Simulation summary

Compound; Symmetry; System; measured; Method; Remark; Result
MoCrO5S; No. 6; -1% (001) biaxial strain; -; LDA; doubtful: it relaxed to a cell whose proportions differ from the given one's by over 8%; theoretical lowest direct bandgap 1.084 eV
Si3C; No. 115; -; -; GFN1-xTB (tight binding); without LO-TO splitting; highest-frequency Γ mode without LO–TO splitting 525 1/cm
sodium scandium iron oxide (NaSc2FeO6); No. 148; -; -; r2SCAN; doubtful; reciprocal of the direction-averaged inverse hole effective mass 3.531 m_e
lithium tantalum niobium sulfide (Li2TaNbS6); No. 148; -; -; PBE; -; volume per atom 19.2 Å³ per atom
hafnium tin oxide (HfSn3O8); No. 21; (001)-plane biaxial strain: -2.25%, cell clamped out of plane; -; PBEsol; doubtful; reciprocal of the direction-averaged inverse hole effective mass 2.516 m_e
magnesium tin oxide (Mg3SnO4); No. 8; same cell size and shape as Mg3ZnO4; -; PBEsol; -; theoretical energy band gap 1.46 eV
Ni2HgSi; P4/mmm; at 16 GPa; -; PBE; -; volume per atom 12.4 Å³ per atom
GeSi3O8; No. 150; P321 ordering, 12% unlike pairs; -; rigid-ion Morse (force field); -; volume per atom 17.5 Å³ per atom
Bi2Al4O9; Pbam; +2% biaxial strain in the (001) plane, other dimensions held; -; PBEsol; -; average in-plane normal stress (+ tensile, − compressive) 4.902 GPa
tungsten palladium nickel silicide (WPd2NiSi2); No. 156; -; -; PET-OMat-S (machine-learned potential); -; lowest zone-center optical phonon frequency (negative if imaginary) 94.30 1/cm
silver gallium oxide (AgGaO2); No. 166; same cell size and shape as AgInO2; unstrained AgGaO2 (β, Pna21): band gap = 2.1 eV; LAK; -; theoretical lowest direct bandgap 1.527 eV
Ca3PSb; No. 25; -2.25% (010) biaxial strain; -; PBEsol; -; "distance from phosphorus to the furthest atom in its first coordination sphere 2.847 Å; ε_⊥ (normal to the (010) plane) 1.314 %"
Cs2ClBr; No. 123; -; -; LDA; -; E_f -2.16 eV atom⁻¹
tin zinc oxide (SnZnO2); No. 99; -; -; HSE06; -; theoretical energy band gap 2.25 eV
iron nickel boride (FeNiB); No. 69; -1.5% (100) biaxial strain; -; MACE-MPA-0 (machine-learned potential); -; "E_strain 6.049 meV/atom; average in-plane normal stress (+ tensile, − compressive) -7.418 GPa"
HfSiC2; No. 186; -; -; LDA; -; "density ρ 7.530 g cm⁻³; average nearest-neighbor distance 1.931 Å; lattice parameter a 3.321 Å; c lattice constant 10.65 Å; avg. NN distance at the Hf site (4 neighbors) 2.100 Å"
ruthenium cobalt nickel silicide (RuCoNiSi6); No. 44; -; -; LDA; -; density of electronic states g(E) within roughly 0.2 eV on either side of the Fermi level 0.391 states/eV per atom
magnesium zinc bismuth sulfide (MgZn3Bi2S); No. 123; -; -; PET-MAD-S 1.6 (machine-learned potential); -; lowest zone-center optical phonon frequency (negative if imaginary) -157.1 1/cm
Gd3La3Ga2O10; Fmm2; -; -; PBEsol; -; "density ρ 7.527 g cm⁻³; average nearest-neighbor distance 2.155 Å; lattice parameter a 9.124 Å; lattice parameter b 11.34 Å; c lattice constant 10.13 Å; avg. NN distance at the Gd site (8 neighbors) 2.452 Å"
magnesium cadmium zinc oxide (Mg2CdZnO4); No. 156; P3m1 ordering, 30% unlike pairs; -; HSE06; -; theoretical energy band gap 2.20 eV
Ta-Nb-Al compound TaNbAl6; No. 12; -; -; PET-OMat-S (machine-learned potential); without LO-TO splitting; highest-frequency Γ mode without LO–TO splitting 350 1/cm
rock-salt RbBr; -; at p = 0.5 GPa; RbBr (Fm-3m) at ambient pressure: volume = 40.65 Å³/atom (diffraction); PBE+SOC; -; volume per atom 41.5 Å³ per atom
La2Cl3Br3; P-6; -; -; PET-MAD-S 1.6 (machine-learned potential); -; lowest zone-center optical phonon frequency (negative if imaginary) 77.91 1/cm
BAlAsSb; No. 160; -; -; PET-OMat-S (machine-learned potential); without LO-TO splitting; highest-frequency Γ mode without LO–TO splitting 584 1/cm